tr3-CaSi2: calculated and measured properties

Lattice constant c: experiment: 15.882 Å (3-layer polytype, powder X-ray diffraction) | calculated: GGA-PBEsol 15.67 Å; r²SCAN 15.84 Å